compound; space group; measured; theory; V/N [A^3/atom]
Ag2PbGeS4; Ama2; -; PET-MAD-S 1.6 (machine-learned potential); 25.0
Li2BaSe2; I4/mmm; -; DFT (PBE); 23.3
HT-CoLiO2; -; volume = 8.06 Å³/atom (diffraction); vdW-DF2; 8.8
ordered Hf0.25Ti0.75O2; P2/m; -; GFN1-xTB (tight binding); 9.8